Calculated properties

Compound & Symmetry & Case & Functional & Calculated E$_{gap}$ [eV] & measured \\
\hline
2H-WSe$_{2}$ & - & - & PBEsol0 & 2.0 & band gap 1.2 eV (indirect) \\
Pd$_{3}$Pt$_{5}$ & No. 139 & lattice parameters set to Ni$_{5}$Pd$_{3}$ values & GGA-PBE & 0.0 & - \\
Li$_{2}$GeO$_{3}$ & No. 36 & (001) biaxial strain, ε = -1.6% & GGA-PBEsol & 3.7 & unstrained Li2GeO3 (Cmc21): optical gap 6.0 eV \\
Cs2ZrCl6 & Fm-3m & - & HSE06@PBE & 5.4 & Cs2ZrCl6 (Fm-3m): optical gap 4.77 eV (nanostructure, UV-visible absorption onset) \\
Ca2BiTaO6 & P21/c & at 4 GPa & GGA-PBE & 0.5 & - \\
h-BN & P63/mmc & -2% biaxial strain in the (0001) plane & optB88-vdW & 3.7 & unstrained BN (hexagonal, P63/mmc): band gap 6.0 eV (direct) \\
ordered W$_{0.5}$Mo$_{0.5}$Al$_{5}$ & No. 149 & (10$\bar{1}$0) biaxial strain, ε = -2% & GGA-PBE & 0.0 & - \\
ordered Sn$_{0.375}$Si$_{0.125}$Ge$_{0.5}$ & No. 215 & (001) biaxial strain, ε = -0.8% & GGA-PBEsol & 0.0 & - \\